compound  space group  system  experiment  theory  cell volume per atom [Å³ per atom]
MgCd3Hg2Te6  P3m1  +1.2% uniaxial strain along [1-100]  -  r2SCAN  35.3
MgHfN2  R-3m  -1.5% uniaxial strain along [0001]  -  OFR2  10.9
VMn2  I4/mmm  -  -  PET-OMat-S (machine-learned potential)  11.6
silicon arsenide  I4mm  -  -  HSE06  18.2
Nb3WO8  Pm-3m  +1.6% uniaxial strain along [111]  -  HSE06  10.0
Au3GaAlSb5  R3m  -  -  PET-OMAD-S (machine-learned potential)  28.6
BaRuCuGe2  I-4m2  -  -  LDA  20.0
HfAg2  P4/nmm  -  -  HSE06  19.3
CaCd2Zn2S5  R3m  -  -  PET-OMAD-S (machine-learned potential)  23.4
CoPt3Al4  R3  -  -  EAM (force field)  14.8
Ta2NbTiN4  Pmm2  -  -  HSE06  10.4
SrPbCu4O4  I-4m2  -  -  r2SCAN  14.8
Cd6SSe2Te3  P3m1  -  -  PET-OMAD-S (machine-learned potential)  30.5
alpha-cristobalite SiO2  P41212  +2% uniaxial strain along [001]  unstrained SiO2 (P41212): volume 14.36 Å³/atom (301 K, diffraction)  BKS (force field)  13.4
fluorite-type platinum dialuminide  Fm-3m  -  volume 17.20 Å³/atom (diffraction)  HSE06  17.2
Na2SnSTe2  P3m1  -  -  PET-OMAD-S (machine-learned potential)  26.8
RuGe2  C2/m  -  -  HSE03  15.4
SrCaO2  Pnma  -  -  r2SCAN+D3(BJ)-ATM  15.6
Cs4H4TeS3  Cm  -  -  r2SCAN+D3(BJ)  28.9
Na2ThAs2  P-3m1  +1.2% biaxial strain in the (11-20) plane  -  PET-OMat-S (machine-learned potential)  27.2
α-arsenic tritelluride  C2/m  -1.5% uniaxial strain along [001]  unstrained As2Te3 (C2/m): volume 28.45 Å³/atom (diffraction)  r2SCAN+D3(BJ)+SOC  28.9
In5NP4  R3m  -  -  HSE06  23.5
GeBiTe2Se  C2  -  -  HSE06+D3(BJ)  29.9
ScInAl2N4  P-4m2  +2.4% biaxial strain in the (100) plane  -  PET-MAD-S 1.6 (machine-learned potential)  13.0